Calculated properties

| Formula | Symmetry | System | Theory | Result | lab value |
|---|---|---|---|---|---|
| Ti2CuB2 | Cmmm | - | r²SCAN | resistivity ρ at 300 K 17.5 micro-ohm cm | - |
| Mg4AsPN6 | #8 | - | LDA | orientationally averaged electronic relative permittivity εr,∞ 4.435; polarization-averaged long-wavelength refractive index 2.106 | - |
| TaIrO4 | #109 | - | HSE06 | calculated minimum direct band gap 2.514 eV | - |
| Al2YScN4 | #10 | - | mBJ | direction-averaged hole mass mh (harmonic mean) 0.543 m_0 | - |
| Na2PbI4 | Cmmm | - | r²SCAN | static dielectric constant κ 10.3 | - |
| ZnSc2Ta3 | #123 | - | HSE06 | compression modulus 124 GPa | - |
| ZnGeO3 | Amm2 | +3% uniaxial strain along [010] | HSE06 | calculated minimum direct band gap 3.285 eV | - |
| stannite ZnAg2GeS4 | - | - | PET-OMat-S (machine-learned potential) | stiffness matrix element C44 29.86 GPa; polycrystalline Poisson's ratio ν (Hill average) 0.336; polycrystalline longitudinal elastic wave velocity vl 4.408 km s⁻¹; transverse wave speed cT in a polycrystalline solid 2.190 km s⁻¹; Debye temperature from elastic constants 260.9 K | - |
| Ag3BiSe4 | C2/m | - | PBEsol | V/N 22.2 Å³/atom | - |
| Sr2ScSbO6 | C2/m | - | PBEsol | G_VRH 74.75 GPa; E_VRH 193.0 GPa; polycrystalline Poisson's ratio ν (Hill average) 0.291; polycrystalline longitudinal elastic wave velocity vl 6.714 km s⁻¹; transverse wave speed cT in a polycrystalline solid 3.645 km s⁻¹; Debye temperature from elastic constants 515.9 K | - |
| Cu2Hf | #191 | +2.25% biaxial strain in the (0001) plane, other dimensions held | SG4 | density of electronic states g(E) within roughly 0.2 eV on either side of the Fermi level 0.530 states/eV per atom; average band velocity magnitude at EF 4.335 10⁵ m/s; mean biaxial stress (tension positive) 7.249 GPa | - |
| Cu2Ru4MoW | #38 | - | PBEsol | V/N 13.3 Å³/atom | - |
| half-Heusler SnAuSc | - | at 4 GPa | MACE-MPA-0 (machine-learned potential) | V/N 22.2 Å³/atom | SnAuSc (F-43m) at ambient pressure: volume = 22.04 Å³/atom (diffraction) |
| Al3ZnBa | #107 | - | PET-OMat-S (machine-learned potential) | stiffness matrix element C44 44.52 GPa; polycrystalline Poisson's ratio ν (Hill average) 0.205; polycrystalline longitudinal elastic wave velocity vl 4.788 km s⁻¹; transverse wave speed cT in a polycrystalline solid 2.917 km s⁻¹; Debye temperature from elastic constants 337.0 K | - |
| LuHBr2 | #194 | - | vdW-DF-C09 | direction-averaged hole mass mh (harmonic mean) 0.858 m_0; G_VRH 22.00 GPa; E_VRH 54.59 GPa; stiffness matrix element C11 115.6 GPa; stiffness matrix element C12 27.78 GPa | - |
| GaAuZr | #216 | - | LMBJ | effective mass of electrons 0.44 m_0 | - |
| CaS3 | Aea2 | - | PET-OMat-S+D3(BJ) (machine-learned potential) | lowest zone-center optical phonon frequency (negative if imaginary) -26.75 cm^-1 | - |
| Zn5Cd2S5Te2 | #160 | - | HSE06 | heat of formation -0.76 eV atom⁻¹ | - |
| D022 Ni3V | #139 | +2.25% shear strain between [100] and [001] | PBEsol | density of electronic states g(E) within roughly 0.2 eV on either side of the Fermi level 0.661 states/eV per atom; average band velocity magnitude at EF 2.732 10⁵ m/s; elastic strain energy 2.649 meV per atom; shear stress component 3.498 GPa | - |
| ZnMg4O5 | #139 | - | DD-r2SCANH | calculated band gap 6.22 eV | - |
| Si4C3Ge | #25 | - | MS-B86bl | density of electronic states g(E) within roughly 0.2 eV on either side of the Fermi level 0.097 states/eV per atom | - |
| Ga2AsSb | #115 | +2.25% biaxial strain in the (001) plane | PBEsol | lowest zone-center optical phonon frequency (negative if imaginary) 47.90 cm^-1; κl,avg (300 K) 16.20 W/m·K; lattice contribution to the thermal conductivity normal to the c axis at 300 K 17.35 W/m·K; κph ∥ c at 300 K 13.91 W/m·K; direction-averaged lattice contribution to the thermal conductivity at 300 K with every element isotopically pure 16.46 W/m·K | - |
| GeSe | P-1 | - | rVV10 | density of electronic states g(E) within roughly 0.4 eV on either side of the Fermi level 0.147 states/eV per atom; maximum zone-centre phonon frequency ω_max of the modelled cell 267.3 cm^-1 | - |
| CaSr3Ge4 | #8 | - | r²SCAN | density of electronic states g(E) within roughly 0.4 eV on either side of the Fermi level 0.357 states/eV per atom; maximum zone-centre phonon frequency ω_max of the modelled cell 196.3 cm^-1; SrGe–CaGe mixing energy (Cmcm endmembers as reference) 10.48 meV per atom | - |
| CdZnHgMgTe4 | #8 | - | AM05 | V/N 32.9 Å³/atom | - |
| Tl2SrO2 | #166 | - | LDA (VWN) | calculated band gap 1.47 eV | - |
| Pb2SrS3 | #164 | - | AM05 | heat of formation -1.18 eV atom⁻¹ | - |
| GaZrHf | #129 | - | HSEsol | V/N 20.0 Å³/atom | - |
| RhLuH6 | #166 | - | HSE06 | V/N 7.9 Å³/atom | - |
| ZnAsSe | #164 | - | r2SCAN+D3(BJ) | heat of formation -0.35 eV atom⁻¹ | - |
| La3O2S | #164 | on the lattice of La3N2S | PBEsol+D3(BJ) | density of electronic states g(E) within roughly 0.2 eV on either side of the Fermi level 0.445 states/eV per atom | - |
| AuBaSeF | #129 | - | HSE06 | V/N 22.2 Å³/atom | - |